| Crystal | Symmetry | measured | Functional | Remark | Result |
|---|---|---|---|---|---|
| TaCuO3 | R-3c | band gap 2.23 eV (powder, diffuse reflectance) | hybrid DFT (HSE06) | - | calculated minimum direct energy gap 2.14 eV |
| Sc2Se3 (scandium(III) selenide) | R-3 | - | DFT (r2SCAN) | without LO-TO splitting | maximum zone-center phonon frequency (no LO-TO splitting) 338 cm^-1 |